AuPt$_3$ [#221], (111) surface, 4.6 Å slab by GGA-PBE => WF 5.6 eV
CoAl2 [I4/mmm] by GGA-PBE => N(E) within ~0.2 eV of E$_F$ 0.497 states/eV per atom, average Fermi velocity 3.167 10⁵ m/s, isotropic shear modulus μ (Hill approximation) 63.08 GPa, polycrystalline Young's modulus (Hill) 164.9 GPa, C$_{11}$ 170.2 GPa, C$_{12}$ 147.9 GPa
hexagonal antiperovskite Ba$_3$BiN, Al incorporated on the Bi sublattice, doped with 16.7% aluminum by GGA-PBE => M$_{tot}$ per cell 2 Bohr magnetons, largest single-site spin moment (m$_{max}$) 0.138 Bohr magnetons
CoCuAl3 [P3m1], (11-20) surface, 6.1 Å film by GGA-PBEsol => N(E) within ~0.2 eV of E$_F$ 0.545 states/eV per atom
TiGeSi [#22], (110) surface, 6.3 Å slab by LDA => WF 4.8 eV
ordered Ga$_{0.5}$Al$_{0.5}$Sb [#156], neutral Sb vacancy defect (site 2 of 6), 36-atom cell, μ$_i$ = μ$_i$(pure element) by SevenNet-l3i5 (machine-learned potential) => E$_{form}$ 2.3 eV
NbS (niobium monosulfide) [#187], (11$\bar{2}$0) surface, 9.8 Å slab by MS2 => N(E) within ~0.2 eV of E$_F$ 0.686 states/eV per atom
CrNaSSe [#160], (11$\bar{2}$0) surface, 5.5 Å slab by GGA-PBE => largest single-site spin moment (m$_{max}$) 2.795 Bohr magnetons
SnSi4C5 [P3m1] by HSEsol => computed largest gap near E$_F$ 1.665 eV, computed E$_{LUMO}$ − E$_{HOMO}$ 1.665 eV
TeSe [P4/mmm] by GGA-PBEsol => heat of formation 0.1 eV atom⁻¹
ordered Mg$_{0.5}$Zn$_{0.5}$O [#47] by PBE0@PBE => computed bandgap 4.8 eV; vs experiment: Mg0.5Zn0.5O (alloy, P63mc): band gap 4.5 eV (film)
TlYBr$_4$ [#65], (010) surface, 5.2 Å slab by HSE06@PBE => computed minimum direct band gap 4.662 eV
NbCoO$_4$ [#12], (100) surface, 11.5 Å slab by GGA-PBEsol => IP 6.8 eV
HfTe$_5$ (hafnium pentatelluride), S incorporated on the Te sublattice (next to 2 Hf and 1 Te) in a sheet, doped with 10% sulfur by GGA-PBE (remark: doubtful: the k-mesh, or the interpolation on it, may be too coarse) => WF 4.4 eV
SnPbGe2 [P3m1] by GGA-PBE => N(E) within ~0.2 eV of E$_F$ 0.106 states/eV per atom
MnMoO4 [P2/c], neutral Mo vacancy, 24-atom cell by LDA (remark: not the ground state; doubtful: the moment doesn't fit the electron count, so bands are partly filled on this k-mesh) => computed E$_{LUMO}$ − E$_{HOMO}$ 0.000 eV